Simulation summary

formula & symmetry & system & theory & remark & result & experiment \\
\hline
orthorhombic ZnCaBaP2 & Cmc2_1, #36 & La_Ba & r²SCAN+rVV10 with HSE06 band edges & - & (1+/0) thermodynamic transition level above the valence band edge 1.18 eV; (1+/0) thermodynamic transition level below the conduction band edge 0.02 eV & - \\
Zn2BeO3 & Imm2 & Be on Zn's site, in the growth that favours it most & r²SCAN with HSE06 band edges & - & formation energy with the Fermi level at midgap 0.35 eV & - \\
GaSb & - & Si migration by the interstitial mechanism, zinc-blende, charge +2 & RPA+ on HSE06's orbitals & The program warned of gap_may_close & 3D migration barrier 1.40 eV & - \\
Ba5As4 & Cmce & (100) surface, ending in As over 2 Ba, from the bulk band edges & HSE06 & - & electron affinity 3.2 eV & - \\
beta-SrCN2(11-20) surface & - & top layer SrCN2, then SrCN2, from the bulk band edges & r2SCAN & - & electron affinity 0.8 eV & - \\
monoclinic RuPS & P2_1/c, #14 & F_S & r²SCAN with HSE06 band edges & - & zero-phonon line (ZPL) for electron capture at q = +1 0.62 eV; Franck–Condon relaxation energy on electron trapping by the +1 charge state 0.22 eV; average phonon energy for electron capture in charge state +1 36 meV; lower-bound estimate of the Huang–Rhys parameter S for electron trapping in charge state +1 6.2; classical CC-diagram barrier to nonradiative electron trapping by a defect of charge +1 0.18 eV; luminescence band maximum for radiative capture of an electron by the defect with charge +1 0.40 eV & - \\
monoclinic B2S2O9(001) surface & C2, #5 & top layer O, then SO & r²SCAN+rVV10 & - & γ_surf 0.1 J m⁻² & - \\
cubic GaCa3O(110) surface & Pm-3m, #221 & top layer 2 Ca, then CaGaO & r2SCAN & - & work function φ 2.8 eV & - \\
delafossite PdCoO2(01-12) surface & R-3m, #166 & top layer O, then CoPd & r²SCAN+U & - & work function φ 5.0 eV & PdCoO2 (R-3m): work function 7.8 eV (single crystal, (0001) face, scanning tunnelling microscopy) \\
monoclinic Bi2WO10Te2 & C2/c, #15 & V_Te & r²SCAN+rVV10 with HSE06 band edges & further charges may be stable & (2+/1+) thermodynamic transition level above the valence band edge 0.42 eV; (2+/1+) thermodynamic transition level below the conduction band edge 3.48 eV; (1+/0) thermodynamic transition level above the valence band edge 1.20 eV; (1+/0) thermodynamic transition level below the conduction band edge 2.71 eV; (0/4-) thermodynamic transition level above the valence band edge 1.61 eV; (0/4-) thermodynamic transition level below the conduction band edge 2.29 eV & - \\
V2CAs MAX phase(0001) surface & - & top layer V, then C & r2SCAN & - & work function φ 4.5 eV & - \\
xenotime YPO4 & I4_1/amd, #141 & Ni_Y & r²SCAN with HSE06 band edges & - & zero-phonon line (ZPL) for hole capture at q = -2 5.54 eV; Franck–Condon relaxation energy on hole trapping by the -2 charge state 1.42 eV; average vibrational quantum for hole capture by a center of charge -2 60 meV; classical hole capture barrier from the configuration coordinate diagram (initial charge -2) 3.00 eV; photoluminescence peak energy for radiative recombination of a valence-band hole with the defect in charge state -2 4.12 eV; emission bandwidth at room temperature for hole capture by a center of charge -2 0.76 eV & - \\